DFT results

Zr3VTe8 (space group R-3m, rhombohedral), substitutional Sb on the Te site (Sb_Te) (next to 1 V and 2 Zr), 1 in 16
functional: rVV10
unit-cell parameter a: 7.845 Å
c-axis length: 20.88 Å
mean dopant-site bond length (CN = 3): 2.891 Å
per-atom volume change ΔV/V0: -0.608 %

Au3Ag2In2 (space group C2/m)
functional: DFT-PBEsol
unit-cell parameter a: 9.216 Å
cell length b: 4.166 Å
c-axis length: 6.660 Å
volumetric mass density: 13.60 g/cm³
average nearest-neighbor distance ⟨dNN⟩: 2.884 Å
angle β between the conventional lattice vectors a and c: 98.23 deg

Hf2ZrN2 (space group R3m, rhombohedral)
functional: DFT (r2SCAN)
unit-cell parameter a: 3.215 Å
c-axis length: 23.74 Å

rock salt indium nitride (space group Fm-3m, cubic), substitutional Mg on the In site (Mg_In), 1 in 16
functional: DFT (r2SCAN)
unit-cell parameter a: 4.646 Å
mean dopant-site bond length (CN = 6): 2.324 Å
per-atom volume change ΔV/V0: -1.030 %

Cd2Zn2Se3Te (space group C2, monoclinic), substitutional Sb on the Zn site (Sb_Zn), 1 in 8
functional: DFT (r2SCAN)
unit-cell parameter a: 13.48 Å
cell length b: 6.072 Å
c-axis length: 6.047 Å
mean dopant-site bond length (CN = 4): 2.892 Å
per-atom volume change ΔV/V0: 2.422 %

YGaAl2 (space group P4/mmm, tetragonal), substitutional In on the Al site (In_Al), 1 in 16
functional: DFT (r2SCAN)
unit-cell parameter a: 4.236 Å
c-axis length: 4.302 Å
mean dopant-site bond length (CN = 12): 3.076 Å
per-atom volume change ΔV/V0: 1.495 %

barium nickelate (space group P63mc, hexagonal), substitutional P on the Ni site (P_Ni), 16.7% P
functional: DFT-PBEsol
unit-cell parameter a: 5.582 Å
c-axis length: 4.780 Å
mean dopant-site bond length (CN = 6): 1.719 Å
per-atom volume change ΔV/V0: -0.419 %

In9Sn2Bi (space group P4/mmm, tetragonal)
functional: DFT (r2SCAN)
unit-cell parameter a: 4.903 Å
c-axis length: 13.56 Å

YAu2Si2 (space group I4/mmm, tetragonal), substitutional Al on the Si site (Al_Si), 1 in 10
functional: DFT (r2SCAN)
unit-cell parameter a: 4.260 Å
c-axis length: 10.19 Å
mean dopant-site bond length (CN = 5): 2.518 Å
per-atom volume change ΔV/V0: 0.543 %

Zr2NiCu3Si4 (space group P-4m2, tetragonal), substitutional Ag on the Cu site (Ag_Cu) (site 1 of 3), 1 in 12
functional: DFT (r2SCAN)
unit-cell parameter a: 3.756 Å
c-axis length: 10.07 Å
mean dopant-site bond length (CN = 4): 2.386 Å
per-atom volume change ΔV/V0: 1.189 %

triclinic La2W2O9, substitutional Gd on the La site (Gd_La) (site 1 of 2), 1 in 4
functional: DFT-PBEsol
unit-cell parameter a: 6.924 Å
cell length b: 7.189 Å
c-axis length: 7.373 Å
mean dopant-site bond length (CN = 9): 2.511 Å
per-atom volume change ΔV/V0: -1.060 %

LaPt2Ni (space group C2/m), Zr substituting for La (20-fold site), 1 in 9
functional: DFT-PBEsol
unit-cell parameter a: 9.275 Å
cell length b: 5.355 Å
c-axis length: 8.948 Å
mean dopant-site bond length (CN = 20): 3.240 Å
per-atom volume change ΔV/V0: -0.945 %

CeIrAlH2 (space group P63/mmc, hexagonal), substitutional F on the H site (F_H), 1 in 12
functional: DFT-PBEsol
unit-cell parameter a: 4.306 Å
c-axis length: 8.405 Å
mean nearest-neighbor distance dNN of the dopant site: 1.859 Å
per-atom volume change ΔV/V0: 3.157 %

CaCu3O4 (space group Cmmm), K substituting for Ca, 1 in 4
functional: DFT-PBEsol
unit-cell parameter a: 5.386 Å
cell length b: 10.79 Å
c-axis length: 3.398 Å
mean dopant-site bond length (CN = 8): 2.696 Å
per-atom volume change ΔV/V0: 3.881 %

Ga3Al3B2P8 (space group R3m, rhombohedral), substitutional Si on the Ga site (Si_Ga) (site 2 of 3), 16.7% Si
functional: DFT (r2SCAN)
unit-cell parameter a: 3.706 Å
c-axis length: 73.15 Å
mean dopant-site bond length (CN = 4): 2.261 Å
per-atom volume change ΔV/V0: -0.658 %

MgPb2SnTe4 (space group P2/m)
functional: DFT (r2SCAN)
unit-cell parameter a: 7.760 Å
cell length b: 4.487 Å
c-axis length: 7.818 Å

Sn2CN2O (space group Pccn, orthorhombic), substitutional Ge on the N site (Ge_N), 1 in 16
functional: DFT (r2SCAN)
unit-cell parameter a: 5.535 Å
cell length b: 13.62 Å
c-axis length: 5.742 Å
mean nearest-neighbor distance dNN of the dopant site: 1.893 Å
per-atom volume change ΔV/V0: 5.416 %

CaRh2O6 (space group P-31m, trigonal)
functional: DFT (r2SCAN)
unit-cell parameter a: 5.154 Å
c-axis length: 4.939 Å

yttrium orthovanadate (space group I41/amd, tetragonal), substitutional Zn on the vanadium site (Zn_V), 1 in 8
functional: DFT (r2SCAN)
unit-cell parameter a: 7.140 Å
c-axis length: 6.334 Å
mean dopant-site bond length (CN = 4): 1.866 Å
per-atom volume change ΔV/V0: 1.107 %

BeGeSb2 (space group I-42d, tetragonal), substitutional Pb on the Ge site (Pb_Ge), 1 in 10
functional: DFT (r2SCAN)
unit-cell parameter a: 5.895 Å
c-axis length: 11.86 Å
mean dopant-site bond length (CN = 4): 2.854 Å
per-atom volume change ΔV/V0: 1.510 %

TlIn5S6 (space group P21/m), Cd substituting for In (site 4 of 5), 1 in 20
functional: DFT (r2SCAN)
unit-cell parameter a: 8.826 Å
cell length b: 3.945 Å
c-axis length: 17.74 Å
mean dopant-site bond length (CN = 4): 2.631 Å
per-atom volume change ΔV/V0: -0.282 %

Ti2VMoC4 (space group R3m)
functional: DFT (r2SCAN)
unit-cell parameter a: 3.027 Å
c-axis length: 29.80 Å

4Hb-tantalum disulfide, substitutional Te on the Ta site (Te_Ta) (site 1 of 2), 25% Te
functional: r²SCAN+D3(BJ)
unit-cell parameter a: 3.417 Å
c-axis length: 23.99 Å
mean dopant-site bond length (CN = 6): 2.604 Å
per-atom volume change ΔV/V0: 5.544 %

FeCoSi (space group Pnma, orthorhombic)
functional: DFT-PBEsol
unit-cell parameter a: 4.801 Å
cell length b: 3.718 Å
c-axis length: 7.040 Å
volumetric mass density: 7.551 g/cm³
average nearest-neighbor distance ⟨dNN⟩: 2.309 Å
minimum distance between any two atoms: 2.284 Å
lab value: a = 4.942, b = 3.776, c = 7.172 Å (powder, Guinier X-ray diffraction, on the paper's own axes)